Calculated properties

## monoclinic Na3AsF6 in C2/m, monoclinic
r²SCAN results
E_f: -2.7 eV per atom

## tetragonal GaNaC in P4/nmm, tetragonal
r²SCAN results
E_f: 0.5 eV per atom

## orthorhombic ReTiB in Cmcm, orthorhombic
GGA-PBE results
E_f: -0.7 eV per atom

## tetragonal GeICl in P4mm, tetragonal
rev-vdW-DF2 results
E_f: -0.6 eV per atom

## B2 YMg in Pm-3m
GGA-PBE results
E_f: -0.1 eV per atom
lab value: formation enthalpy -25.2 kJ/mol (powder)

## hexagonal AlPt2Sc in P63/mmc, hexagonal
GGA-PBEsol results
E_f: -1.2 eV per atom

## trigonal CoFeSi in P3m1, trigonal
r2SCAN+rVV10 results
E_f: -0.4 eV per atom

## KCu3Te2 in C2/m
r2SCAN+rVV10 results
E_f: -0.4 eV per atom

## hexagonal Ca2NI in P63/mmc, hexagonal
HSE results
E_f: -1.2 eV per atom

## rhombohedral Au5MnY3 in R-3, rhombohedral
GGA-PBE results
E_f: -0.7 eV per atom

## MnBO3 in C2/c
r2SCAN+U results
E_f: -2.3 eV per atom

## BiCrSe3 in Pnma
r2SCAN+rVV10 results
E_f: -0.6 eV per atom

## tetragonal BaTl2Cl4 in I-42d, tetragonal
r2SCAN+rVV10 results
E_f: -2.0 eV per atom

## tetragonal InTl11I8 in P4, tetragonal
GGA-PBE results
E_f: -0.4 eV per atom

## hexagonal Fe4KCsO7 in P63mc, hexagonal
HSE results
E_f: -1.7 eV per atom

## monoclinic NbTeI3 in P2/c, monoclinic
r2SCAN+D4 results
E_f: -0.6 eV per atom